Calculated properties

ordered FrCl0.25Br0.75 [Pm-3m]
functional: optB88-vdW
computed smallest valence-to-conduction band gap at the same k-point: 3.800 eV

RbInBr3 [Imm2]
functional: optB86b-vdW
CBM effective mass: 1.09 m0

KAgZn3O4 [Cm], under biaxial strain of +2.4% in the (010) plane
functional: HSE06
volume per atom: 14 Å³ per atom

Zn5Ag [P4/mmm], keeping the Au5Ag lattice
functional: SCAN
mean density of states in a window of roughly ±0.2 eV centred on EF: 0.326 states/eV per atom

Al2RuCu [Fm-3m]
functional: HSE06
remark: without LO-TO splitting
highest phonon wavenumber at q = 0 (without LO–TO splitting): 324 1/cm

Ba2CuAgGe6 [Amm2]
functional: r2SCAN
unit-cell parameter a: 6.515 Å
cell parameter along the b axis: 6.542 Å
c-axis lattice parameter: 10.38 Å
ρ: 6.620 g/cm^3
avg. NN distance rNN: 2.724 Å

VCr2SiC4 [P3m1]
functional: MACE-MPA-0 (machine-learned potential)
Voigt–Reuss–Hill shear modulus: 50.91 GPa
Hill Young's modulus EH: 138.0 GPa
c11: 281.9 GPa
c12: 190.0 GPa
c13: 118.4 GPa
c33: 151.8 GPa

Ba4SrAu2S4O4 [Immm]
functional: PBEsol
formation energy: -1.6 eV per atom

TaSi2C3 [P3m1]
functional: PBEsol
remark: without LO-TO splitting
highest phonon wavenumber at q = 0 (without LO–TO splitting): 785 1/cm

RbMg4SbBi2 [P4/mmm]
functional: LDA
ΘD (elastic): 173.4 K

Sr2AgAuO4 [C2/m], under biaxial strain of +1% in the (100) plane
functional: PBEsol
volume per atom: 15 Å³ per atom

MgMoN2 [P6_3mc]
functional: PET-OMat-S (machine-learned potential)
lowest optical phonon frequency at Γ (imaginary shown as negative): -81.07 1/cm

L10 AuCu [P4/mmm], under uniaxial strain of +2% in the [110] direction
functional: rVV10+SOC
volume per atom: 15 Å³ per atom
measured: unstrained AuCu (P4/mmm): volume = 14.39 Å³/atom (diffraction)

HfTi5Fe4Ni2 [I4/mmm]
functional: PET-OMat-S (machine-learned potential)
formation energy: -0.4 eV per atom

ZnIn2SnO6 [R3], under uniaxial strain of +2.4% in the [0001] direction
functional: PBEsol+D3
computed bandgap energy: 1.0 eV

NiAgAl2 [Fm-3m]
functional: LDA
formation energy: -0.3 eV per atom

TaNb3Mo2C3 [P3m1]
functional: PET-MAD-S 1.6 (machine-learned potential)
incompressibility: 232 GPa

ScCuS2 [P-42_1m]
functional: PBEsol
remark: doubtful
static dielectric constant κ: 23

Sr2InTaO6 [C2/m], on the lattice of Sr2GaTaO6
functional: PBEsol
avg. NN distance rNN: 2.041 Å
mean In-site bond distance (CN = 6): 2.077 Å

Pb4SnS5 [I4/mmm]
functional: PBEsol
volume per atom: 25 Å³ per atom

TlTeS [P1]
functional: r2SCAN
lowest optical phonon frequency at Γ (imaginary shown as negative): 33.23 1/cm

tristrontium diphosphide (Sr3P2) [P-3m1]
functional: PBEsol
formation energy: -1.1 eV per atom
measured: Sr3P2 (phase not stated): formation enthalpy = -152 kcal/mol (298 K)

Cs3Li3P2 [R-3m], on the lattice of Cs3Li3As2
functional: r2SCAN
computed bandgap energy: 1.5 eV

TaMo3CN [Cm]
functional: PET-OMat-S (machine-learned potential)
remark: without LO-TO splitting
highest phonon wavenumber at q = 0 (without LO–TO splitting): 643 1/cm